Simulation summary

Q: What does GGA-PBE give for WMoO6 (space group Amm2, #38) (-1.5% [010] uniaxial strain)?
A: The lowest optical phonon frequency at Γ (imaginary shown as negative) is 15.87 cm^-1, the average high-frequency dielectric constant is 5.805 and the zero-frequency electronic refractive index (directional average) is 2.409.

Q: What does PBE+U give for pyrochlore gadolinium titanate?
A: The a-axis lattice constant is 10.27 angstrom.
In experiments on Gd2Ti2O7 (Fd-3m), a = 10.185 Å (pyrochlore).

Q: What does GGA-PBE give for LaAgCu (space group P-6m2, #187) (strained +2.25% in shear between [1-100] and [11-20])?
A: The near-Fermi-level density of states (DOS, window half-width ≈ 0.2 eV) is 0.715 states/eV per atom, the average band velocity magnitude at EF is 4.740 10⁵ m/s, the energy relative to the unstrained structure is 0.156 meV atom⁻¹ and the τ is 0.173 GPa.

Q: What does PBE+D3 give for AuGaTe2 (space group P-6m2, #187)?
A: The near-Fermi-level density of states (DOS, window half-width ≈ 0.4 eV) is 0.478 states/eV per atom.

Q: What does GGA-PBEsol give for BaSrRu2O6 (space group Imm2, #44)?
A: The near-Fermi-level density of states (DOS, window half-width ≈ 0.2 eV) is 0.508 states/eV per atom, the spin polarization near the Fermi level is -11.16 % and the largest local spin magnetic moment μ_spin is 1.140 μB.

Q: What does GGA-PBE give for ZrSiGe2 (space group P3m1, #156)?
A: The average volume per atom is 25.1 Å3/atom.

Q: What does MACE-MPA-0 (machine-learned potential) give for sodium bismuth sulfide (NaBiS2) (space group P4/mmm, #123)?
A: The energy relative to the R-3m phase is 99.47 meV atom⁻¹.

Task: estimate the LAK result for ruthenium metal (Ru) (space group Fm-3m, #225).
Answer: electronic density of states at the Fermi level N(EF) 1.108 states/eV per atom and average band velocity magnitude at EF 6.712 10⁵ m/s

Task: estimate the GGA-PBE result for Zr3CN (space group R3m, #160) (remark: doubtful: it includes the strain energy of another functional's geometry).
Answer: E_f -1.12 eV per atom

Q: What does PET-OMat-S (machine-learned potential) give for InTe (space group Fm-3m) (-3.6% biaxial strain in the (001) plane, other dimensions held)?
A: The energy relative to the unstrained structure is 28.43 meV atom⁻¹ and the average in-plane normal stress (+ tensile, − compressive) is -4.510 GPa.

Task: estimate the GGA-PBE result for lithium osmate (LiOsO3) (space group R-3c, #167) (+3% biaxial strain parallel to (10-10)).
Answer: near-Fermi-level density of states (DOS, window half-width ≈ 0.2 eV) 0.592 states/eV per atom, energy relative to the unstrained structure 15.92 meV atom⁻¹ and average in-plane normal stress (+ tensile, − compressive) 8.073 GPa

Task: estimate the GGA-PBEsol result for PtNi3Al4 (space group P4/mmm, #123) (+2.4% biaxial strain parallel to (001)).
Answer: calculated E_gap 0.00 eV

Q: What does GGA-PBE give for MnPdTi2O6 (space group R3, #146) (remark: doubtful: it includes the strain energy of another functional's geometry)?
A: The E_f is -2.23 eV per atom.

Q: What does GGA-PBE give for FeCoB (space group Ima2, #46) (-3% biaxial strain parallel to (001))?
A: The a-axis lattice constant is 4.086 angstrom, the b-axis lattice constant is 4.899 angstrom, the c lattice constant is 5.174 angstrom, the mass per unit volume is 8.053 g/cm³, the average nearest-neighbor distance ⟨dNN⟩ is 2.102 angstrom and the minimum distance from Fe to its nearest neighbors is 2.131 angstrom.

Task: estimate the PBE+D3(BJ) result for beta-tridymite SiO2 (space group P63/mmc) (-2% biaxial strain in the (11-20) plane).
Answer: average volume per atom 16.9 Å3/atom
In the lab, unstrained SiO2 (P63/mmc) shows a volume of 15.23 Å³/atom (diffraction).

Task: estimate the GW (G0W0 from PBE) result for germylene (GeH2) (space group P2_12_12_1, #19).
Answer: calculated smallest direct gap 2.051 eV